- C8H6N2O2S4 [P-1, #2], under an applied pressure of 4 GPa: r²SCANh calculated lowest direct bandgap 1.434 eV
- CS14 [R-3m, #166], under an applied pressure of 6 GPa: rVV10 calculated lowest direct bandgap 2.073 eV
- naphthalene (C10H8): HSE06+D3(BJ) calculated lowest direct bandgap 4.014 eV; vs experiment: band gap = 5.0 eV (lower end of the quoted range of measured gaps)
- BaYSe2H [P4/mmm, #123], lattice parameters set to BaYSe2F values: CAM-B3LYP calculated lowest direct bandgap 5.531 eV